Computed values

In experiments on SrSnO3 (Pnma), the volume is 13.13 Å³/atom (diffraction). At the GGA-PBEsol level, strontium stannate [Cmcm, orthorhombic] shows a volume of 13.2 Å³ per atom.
According to PET-OMat-S (machine-learned potential), ordered Cd0.75Hg0.25S0.5Se0.5 [Cm, monoclinic] has an energy of formation of -0.51 eV per atom.
At the GGA-PBEsol level, CoZnO2 (cobalt zinc oxide) [P3m1, trigonal] (ordered, space group P3m1, 33% unlike pairs) shows an energy of formation of -0.99 eV per atom.
Experimentally, Sn6SiO8 (P63mc) has a = 7.374, c = 11.96 Å (diffraction). According to GGA-PBEsol, Sn6SiO8 [P63mc] has a lattice constant a of 7.263 Å, a lattice constant c of 11.79 Å, a density of 5.356 g/cm³ and a mean distance to the nearest neighbour of 1.942 Å.
At the GGA-PBE level, lithium tetrafluoroborate [Cmcm, orthorhombic] shows a mean electron mass of 0.72 electron masses.
At the LDA level, ordered In1.5Al0.5BN3 [P31m, trigonal] shows a mean electron mass of 0.19 electron masses.
According to MACE-MPA-0 (machine-learned potential), ZrSnO4 (zirconium tin oxide) [Cmmm, orthorhombic] has a volume of 13.0 Å³ per atom.
According to r²SCAN, Ta3NbC4 [Pmm2] (+1.5% uniaxial strain along [001]) has a density of states within about 0.2 eV of the Fermi level of 0.814 states/eV per atom.
At the SevenNet-l3i5 (machine-learned potential) level, NaAu7O4 (sodium gold oxide) [C2/m, monoclinic] shows a shear modulus (Hill average) of 7.38 GPa, a Young's modulus (Hill average) of 21.33 GPa, a Poisson's ratio (Hill average) of 0.444, a longitudinal speed of sound in a polycrystal of 2.551 km/s, a transverse speed of sound in a polycrystal of 0.809 km/s and an elastic Debye temperature of 104.7 K.
In experiments on unstrained FeCO3 (calcite type, R-3c), the ordered moment is 5 μB (for Fe, neutron diffraction). At the r²SCAN level, calcite-type iron carbonate (+1% equibiaxial strain in (11-20)) shows a density of states within about 0.2 eV of the Fermi level of 0.827 states/eV per atom, a spin polarisation near the Fermi level of -100 % and a largest spin moment on one atom of 3.673 μB.
According to MACE-MPA-0 (machine-learned potential), PdAuSn8 intermetallic [C222, orthorhombic] (+1.5% equibiaxial strain in (001)) has a volume of 25.8 Å³ per atom.
According to r²SCAN, zinc tin nitride [P2_1/c, monoclinic] has a calculated band gap of 0.48 eV.
According to GGA-PBE, ordered Sn0.5Ge0.5 [Imm2, orthorhombic] (-1% equibiaxial strain in (010)) has an energy relative to the unstrained cell of 1.495 meV/atom and a mean in-plane stress, positive in tension of -0.822 GPa.
At the GGA-PBEsol level, La2NiP2Se [P-6m2, hexagonal] shows a largest spin moment on one atom of 1.002 μB.
At the GGA-PBEsol level, RhIr3O8 [Cmmm] (remark: doubtful: it includes the strain energy of another functional's geometry) shows an energy of formation of -0.89 eV per atom.
At the GGA-PBEsol level, IrCoAl2 [P4/mmm] (+2% uniaxial strain along [110]) shows a net moment of 0.05 μB per atom.